1. NbSSe (R3m), -0.8% biaxial strain in the (0001) plane: LDA computed VBM–CBM gap 0.00 eV
2. ordered Ga₀.₆Al₀.₄N (#119), uniaxially strained by +2% along [100]: PBE computed VBM–CBM gap 2.20 eV [lab value: Ga0.6Al0.4N (alloy, wurtzite, P63mc): band gap 4.22 eV (film, 295 K, optical transmission)]
3. WMoS2Se2 (Cm), +1.2% shear strain between [010] and [001]: PBE0@PBE computed VBM–CBM gap 1.85 eV [lab value: WMoS2Se2 (alloy, P63/mmc): optical gap 1.74 eV (nanostructure, UV-Vis absorbance)]
4. PtZrS₄ (#10), uniaxially strained by +3% along [001]: PBEsol computed VBM–CBM gap 0.45 eV
5. NiMnP (#189), (0001)-plane biaxial strain: +0.8%: PBE+rVV10L computed VBM–CBM gap 0.00 eV
6. lanthanum tantalate (#65): SCAN computed VBM–CBM gap 2.71 eV
7. h-BN (P63/mmc), -1.5% biaxial strain in the (0001) plane: LDA computed VBM–CBM gap 3.52 eV [lab value: unstrained BN (hexagonal (α-BN), P63/mmc): band gap 6.0 eV (approximate)]
8. SnSi7C8 (P3m1), +1.5% uniaxial strain along [11-20]: HSE06@PBE computed VBM–CBM gap 1.37 eV